When orthorhombic Nb2CaSrO6 (Pmn21, No. 31) (+0.75% [010] uniaxial strain) is calculated with PBEsol+DMFT, the computed band gap is 0.00 eV.
When Lu5Cu4Al (P4/mmm) is calculated with r2SCAN, the density of states within about 0.2 eV of the Fermi level is 0.542 states/eV per atom, the shear modulus (Hill average) is 43.37 GPa, the Young's modulus (Hill average) is 110.7 GPa, the elastic constant C11 is 127.9 GPa, the elastic constant C12 is 55.56 GPa and the elastic constant C13 is 63.11 GPa.
We ran HISS on monoclinic CsHS (P21/m, No. 11) (same cell size and shape as CsHSe) and found that its computed band gap is 4.47 eV.
We ran EAM (force field) on orthorhombic NiCo2Zr2 (Immm, No. 71) ((001)-plane biaxial strain: -0.8%) and found that its energy relative to the unstrained cell is 1.294 meV/atom and its mean in-plane stress, positive in tension is -1.776 GPa.
We ran r2SCAN on MgB2S4 (I4/m) and found that its mean electron mass is 0.60 electron masses.
When monoclinic NbZrSe3Te (Pm, No. 6) ((001)-plane biaxial strain: -1.5%) is calculated with rVV10, the volume is 24.9 Å³ per atom.
When rocksalt NaCl is calculated with PBEsol, the shear modulus (Hill average) is 15.46 GPa, the Young's modulus (Hill average) is 38.91 GPa, the elastic constant C11 is 56.87 GPa, the elastic constant C12 is 11.85 GPa and the elastic constant C44 is 11.97 GPa. Measurements on NaCl (Fm-3m) find a shear modulus of 15 GPa (300 K), a Young's modulus of 40.1 GPa, a C11 of 49.47 GPa (cubic, single crystal, 298 K), a C12 of 12.9 GPa (cubic, 298 K) and a C44 of 13.3 GPa (at 4.2 K, on a single crystal).
We ran r2SCAN on Sr2BiI (R-3m) and found that its hole mass (harmonic mean over directions) is 0.457 m_e, its shear modulus (Hill average) is 13.54 GPa, its Young's modulus (Hill average) is 33.83 GPa, its elastic constant C11 is 45.42 GPa and its elastic constant C12 is 14.56 GPa.
We ran RPA@r2SCAN on cubic AlIr7 (Fm-3m, No. 225) and found that its energy of formation is -0.25 eV per atom.
We ran TM on tetragonal CdBeSiO4 (I-4, No. 82) (same cell size and shape as BeCdGeO4) and found that its mean electron mass is 0.40 electron masses.
We ran PBEsol on orthorhombic ZnBeSeTe (Pmm2, No. 25) (biaxially strained by -3% in the (010) plane, cell otherwise fixed) (remark: doubtful) and found that its mean electronic relative permittivity is 7.692 and its long-wavelength refractive index (mean over directions) is 2.773.
When monoclinic In2Sc2P3F3 (C2, No. 5) (-3% [010] uniaxial strain) is calculated with HSE06, the lattice constant a is 11.81 Å, the lattice constant b is 5.742 Å, the lattice constant c is 6.996 Å, the density is 3.815 g/cm³, the mean distance to the nearest neighbour is 2.257 Å and the shortest distance from P to its first shell of neighbours is 2.437 Å.
When tetragonal Na2H4InO4Cl (P4/nmm, No. 129) is calculated with r2SCAN, the volume is 13.0 Å³ per atom.
When YRu3AlAs (P-6m2) is calculated with PET-OMat-S (machine-learned potential) (remark: without LO-TO splitting), the top optical phonon is 425 cm⁻¹.
We ran r2SCAN on tetragonal Sn4CoNi (I422, No. 97) and found that its volume is 18.3 Å³ per atom.
When tetragonal Pt3Fe (I4/mmm, No. 139) ((001)-plane biaxial strain: -1.5%) is calculated with EAM (force field), the volume is 13.8 Å³ per atom. Measurements on unstrained Pt3Fe (Pm-3m) find a volume of 14.42 Å³/atom (diffraction).
We ran LDA on Heusler AlFe2V ((001)-plane biaxial strain: -0.5%) and found that its lowest optical phonon at the zone centre (negative if imaginary) is 243.3 cm⁻¹.
When Y2FeAu (P4/mmm) (-0.75% biaxial strain in the (001) plane) is calculated with r2SCAN (remark: doubtful), the net moment is 0.48 μB per atom.
When orthorhombic Be4CdS3Te2 (Imm2, No. 44) is calculated with PBEsol, the shear modulus (Hill average) is 38.82 GPa, the Young's modulus (Hill average) is 98.72 GPa, the Poisson's ratio (Hill average) is 0.272, the longitudinal speed of sound in a polycrystal is 5.331 km/s and the transverse speed of sound in a polycrystal is 2.986 km/s.
When orthorhombic NiFeAg2Co6 (Amm2, No. 38) is calculated with PBEsol, the volume is 12.0 Å³ per atom.
We ran PBEsol on monoclinic AlCuTi2 (P21/m, No. 11) and found that its energy of formation is -0.21 eV per atom.
When cubic Be3MgPo4 (P-43m, No. 215) is calculated with r2SCAN, the volume is 28.1 Å³ per atom.
When tetragonal Cu3PTe4 (I-42m, No. 121) is calculated with PET-MAD-S 1.6 (machine-learned potential), the elastic constant C44 is 31.84 GPa, the Poisson's ratio (Hill average) is 0.325, the longitudinal speed of sound in a polycrystal is 3.829 km/s, the transverse speed of sound in a polycrystal is 1.951 km/s and the elastic Debye temperature is 220.8 K.
When monoclinic BiSe2 (C2/m, No. 12) ((001)-plane biaxial strain: -0.75%) is calculated with rev-vdW-DF2 (remark: doubtful), the mean electron mass is 0.26 electron masses.
When orthorhombic Cu3AlPt2TaTi (Pmm2, No. 25) is calculated with PBEsol, the volume is 14.0 Å³ per atom.
We ran PBEsol on VTe (Cmcm) (+2% biaxial strain in the (001) plane) and found that its net moment is 0.00 μB per atom.
When tetragonal ZnLa2Si (P4/mmm, No. 123) is calculated with PBEsol+SOC (remark: doubtful), the density of states within about 0.2 eV of the Fermi level is 0.560 states/eV per atom.
We ran r2SCAN on monoclinic NiAu3Mo (C2/c, No. 15) and found that its density of states within about 0.2 eV of the Fermi level is 0.815 states/eV per atom.
We ran PBEsol on Hg3ZnS2Se2 (P3m1) and found that its bulk modulus is 56 GPa.
We ran MACE-MPA-0 (machine-learned potential) on trigonal Ir3Co3Mo4 (P3m1, No. 156) and found that its energy of formation is 0.11 eV per atom.
We ran r2SCAN on hexagonal Ag3Ir2Sc3 (P-62m, No. 189) and found that its density is 9.530 g/cm³, its mean distance to the nearest neighbour is 2.755 Å, its lattice constant a is 7.299 Å, its lattice constant c is 3.183 Å and its mean distance from the Ir site to its 9 nearest neighbours is 2.776 Å.
When orthorhombic FeUS3 (Cmcm, No. 63) is calculated with OFR2, the density of states within about 0.2 eV of the Fermi level is 0.688 states/eV per atom, the spin polarisation near the Fermi level is 96.64 % and the largest spin moment on one atom is 1.892 μB.